{"compound": "CdGaSbS", "space_group": "R3m", "system": "-2.4% biaxial strain in the (11-20) plane", "method": "r²SCAN", "atomic volume [Å³ per atom]": 26.4}
{"compound": "potassium metaniobate (KNbO3)", "space_group": "R-3", "expt.": "KNbO3 (P4mm): volume 12.98 Å³/atom (diffraction)", "method": "r²SCAN+D3(BJ)", "atomic volume [Å³ per atom]": 15.0}
{"compound": "α-RbN3", "space_group": "I4/mcm", "method": "PBEsol", "atomic volume [Å³ per atom]": 18.3}
{"compound": "K3Na2AgTe3", "space_group": "Amm2", "method": "BEEF-vdW", "atomic volume [Å³ per atom]": 33.8}
{"compound": "Mn3Pb", "space_group": "P63/mmc", "method": "HSE06", "remark": "doubtful", "atomic volume [Å³ per atom]": 19.8}
{"compound": "LuAlSi2O7", "space_group": "C2", "method": "r²SCAN+rVV10", "atomic volume [Å³ per atom]": 10.7}
{"compound": "Al3P2As", "space_group": "P3m1", "system": "+0.75% (0001) biaxial strain", "method": "PET-OMat-S (machine-learned potential)", "atomic volume [Å³ per atom]": 22.0}
{"compound": "body-centered cubic elemental potassium", "expt.": "volume 71.77 Å³/atom (66 K, diffraction)", "method": "r²SCAN+rVV10", "atomic volume [Å³ per atom]": 74.5}